Within HSE06 hybrid DFT, L21 Co2MnGe is found to have a theoretical bandgap of 0.00 eV. In the lab, it shows a band gap of 0 eV (L21 Heusler, metallic, no gap).
Y4C3 (I-43d, cubic) was studied in evGW@r2SCAN, where its theoretical bandgap equals 0.95 eV.
Within HSE06 hybrid DFT, TiSn3S7Se (R3m) (+2% uniaxial strain along [0001]) (remark: doubtful: the k-points may have missed a band edge, or a crossing of bands) is found to have a theoretical bandgap of 1.31 eV.
Within mBEEF, Ti2Mg3Al3 (Pmmm) is found to have a theoretical bandgap of 0.00 eV.
Within HSE06 hybrid DFT, Al2SSe2 (Cc, monoclinic) (uniaxially strained by +1% along [001]) is found to have a theoretical bandgap of 3.68 eV.
Within HSE06 hybrid DFT, α-PbO2 (Pbcn, orthorhombic) (8 GPa) is found to have a theoretical bandgap of 0.55 eV. When PbO2 (β, P42/mnm) at ambient pressure is measured, the optical gap is 1.7 eV.
Within HSE06 hybrid DFT, Cs3ScF6 (Fm-3m) is found to have a theoretical bandgap of 8.25 eV.
HfMgN2 (P3m1, trigonal) was studied in r2SCANh, where its theoretical bandgap equals 3.47 eV.